TaSe2, sheet by DFT-LDA (remark: doubtful: it includes the strain energy of another functional's geometry) => formation energy -0.76 eV/atom
orthorhombic CrNiAs [#25] by DFT (PBEsol) => magnetic moment per atom 0.72 Bohr magnetons per atom; vs measured: CrNiAs (P-62m): net moment 0.37 μB/atom (at 4.2 K, from magnetisation, by an Arrott plot, on a polycrystal)
zinc-blende GaAs [#216] by DFT (PBE) => bulk modulus B 61 GPa; vs measured: bulk modulus 74.8 GPa (single crystal, 300 K, from single-crystal elastic constants)
CrPCl, sheet, bilayer, 180° twist, P on top of P by rev-vdW-DF2 (remark: doubtful) => conduction band minimum below the vacuum level 6.35 eV
monoclinic HfSnGeSiO8 [#3], (2,2) superlattice by DFT (PBEsol) => volume per atom 10.0 Å3/atom
hexagonal ThAg2 [#191] by DFT (PBEsol) => stiffness matrix element C33 124.0 GPa, stiffness matrix element C44 35.07 GPa, Poisson's ratio from the Hill-averaged bulk and shear moduli 0.317, polycrystalline longitudinal sound velocity 3.677 km s⁻¹, transverse elastic wave velocity in the polycrystal 1.903 km s⁻¹, Debye temperature from elastic wave velocities 226.4 K
MoTe2, sheet, two monolayers in the same orientation, tellurium above tellurium by DFT-LDA => binding energy per unit area between the two layers 0.081 J/m2
hexagonal TaC [#189] by DFT (PBE) => DOS within ~0.4 eV of EF 0.556 states/eV per atom
hexagonal Nb4AlGaC2 [#187], (3,3) superlattice by DFT (PBE) => DOS within ~0.4 eV of EF 0.398 states/eV per atom
hexagonal close-packed Li by DFT-LDA => DOS within ~0.4 eV of EF 0.475 states/eV per atom
TiGaAl2As4 [P-4m2] by rVV10 => volume per atom 24.3 Å3/atom
Hf2Br3Cl3 [P-62m] by rev-vdW-DF2 (remark: doubtful) => DOS within ~0.4 eV of EF 0.288 states/eV per atom